Calculated properties

SrCaRu2O6 [C2/m]; r2SCAN; K0 176 GPa
BaAlO₃ [Pm3̄m, no. 221], same cell size and shape as BaInO₃; r2SCAN; K0 48 GPa
LaYNi₂Ge₄ [Amm2, no. 38], biaxial ε∥ = -0.75%, (001) plane; PET-OMAD-S (machine-learned potential); mean atomic volume 17.9 Å³ per atom
CoNiAgCu [Pmm2]; SevenNet-0 (machine-learned potential); heat of formation 0.25 eV atom⁻¹
PdCo3Ni3 [R3m]; SevenNet-0 (machine-learned potential); elastic modulus C44 50.61 GPa; ν (Hill average) 0.370; speed of sound (longitudinal, polycrystalline) 5.673 km/s; transverse sound velocity vt of the polycrystalline aggregate 2.578 km/s; Debye temperature (elastic) 380.4 K
C₃₂H₁₆O₆ [P2₁/c, no. 14], pressurized to 3 GPa; r2SCAN+D3(BJ); mean atomic volume 8.7 Å³ per atom [measured: C32H16O6 (P21/c) at ambient pressure: volume 10.56 Å³/atom (diffraction)]
Se (elemental selenium) [R3̄m, no. 166]; HSE06+D3(BJ); calculated band-gap energy 0.00 eV [measured: Se (hexagonal tellurium structure): band gap 1.8 eV (298 K)]
LaCdGa [P6₃/mmc, no. 194]; PET-OMat-S (machine-learned potential) (remark: without LO-TO splitting); ω_max(Γ) 170 cm⁻¹